Simulation summary

Within HSE03, the (112̄0) surface of ordered Mg₀.₅Zn₀.₅O in #160 (4.8-Å-thick slab) is found to have a computed lowest direct band-gap energy E_dir of 3.308 eV. Experiment gives Mg0.5Zn0.5O (alloy, P63mc) a band gap of 4.5 eV (film).

Cl2 I4 K2 Re1 in #139 was studied in SevenNet-0 (machine-learned potential), where its cell volume per atom equals 37.6 Å^3/atom.

Within PBE, ordered TaAs₀.₅P₀.₅ in #44 is found to have a density of states within about 0.2 eV of the Fermi energy of 0.133 states/eV per atom.

The (1 1 0) surface of ordered Zr₀.₅Ti₀.₅Si₂ in #22 (6.4-Å-thick slab) was studied in PBEsol, where its electron work function equals 4.04 eV.